Computed values

According to LDA, Cd1 Mg4 S2 Se3 (R3m) has a calculated Eg^dir of 1.851 eV.
According to HSE06, Cu4 Te4 Zr1 (I4̄2m) has a calculated Eg^dir of 2.255 eV.
Experimentally, Ag1 Al1 Se2 (I-42d) has a band gap of 2.5 eV. At the HSE06 level, Ag1 Al1 Se2 (P6₃/mmc) shows a calculated Eg^dir of 1.963 eV.
When Nb1 O4 Sc1 (monoclinic wolframite-type, P2/c) is measured, the band gap is 4.8 eV (powder, UV-vis diffuse reflectance). According to HSE06, Nb1 O4 Sc1 (Cmc2₁) has a calculated Eg^dir of 4.571 eV.
According to TASK, Hf2 S3 Se3 Ti1 (P1) has a calculated Eg^dir of 1.306 eV.
According to HSE06, As1 Au3 (Pm3̄m) has a calculated Eg^dir of 1.243 eV.
At the HSE06 level, Br2 Cl3 I1 Rb2 S1 (Fmm2) (in the unit cell of Cs₂SICl₃Br₂) shows a calculated Eg^dir of 2.506 eV.
In the lab, In1 Li1 Te2 (chalcopyrite, I-42d) at ambient pressure shows a band gap of 1.46 eV. According to PBE0+SOC, In1 Li1 Te2 (P3̄m1) (4 GPa) has a calculated Eg^dir of 2.206 eV.